DFT results

KNaTl$_{2}$I$_{4}$ (P2/m), +3% uniaxial strain along [100] by HSE06 -> calculated energy band gap 3.53 eV
MgO (P4$_{2}$/mnm), -1.5% uniaxial strain along [110], other dimensions held by HSE06+BSE -> refractive index at 589 nm including excitonic effects 1.813; vs experimental value: unstrained MgO (Fm-3m): refractive index 1.74 (at 589 nm)
Y2LuAlO6 (R-3), +1% biaxial strain in the (10-10) plane by r2SCAN -> volume 12.3 Å³ per atom
In$_{2}$GaAl$_{2}$N$_{5}$ (I$\bar{4}$m2) by HSE06 -> calculated lowest direct bandgap 2.165 eV
HfS$_{3}$ (P2$_{1}$/m), +3% uniaxial strain along [010] by HSE06+D3 -> calculated lowest direct bandgap 2.118 eV, strain energy 8.319 meV/atom, σ$_{uniaxial}$ (tensile > 0) 4.334 GPa; vs experimental value: HfS3 (monoclinic ZrSe3-type, P21/m): smallest direct gap 2.3 eV (nanostructure, UV-vis-NIR absorption)
V$_{5}$Ni (Cmmm), on the lattice of V5Pt by r2SCAN -> calculated energy band gap 0.00 eV
HfTaIn$_{4}$ (P4/mmm), +1% biaxial strain in the (001) plane by r2SCAN -> volume 22.6 Å³ per atom
rocksalt NbC by sX-LDA -> calculated energy band gap 0.00 eV; vs experimental value: band gap 0 eV (NaCl type, a metal, no gap)
Cu$_{6}$TaVS$_{8}$ (P$\bar{4}$m2) by PBEsol (remark: without LO-TO splitting) -> highest phonon wavenumber at q = 0 (without LO–TO splitting) 454 1/cm
half-Heusler TiCoSb, +2.4% biaxial strain in the (001) plane by PBEsol (remark: without LO-TO splitting) -> highest phonon wavenumber at q = 0 (without LO–TO splitting) 263 1/cm; vs experimental value: unstrained TiCoSb (half-Heusler, F-43m): highest zone-centre phonon 264 cm⁻¹ (300 K, Raman spectroscopy)
ScAl$_{5}$N$_{6}$ (P31m) by r2SCAN -> CBM effective mass 1.05 mₑ
Ba$_{2}$AlNbO$_{6}$ (P4/mmm) by HSE06 -> density 6.388 g/cm³, mean distance to the closest neighbouring atom 2.124 angstrom, a-axis length 3.994 angstrom, lattice constant c 7.992 angstrom, mean distance d$_{avg}$ of the 11 nearest atoms from the Ba site 2.818 angstrom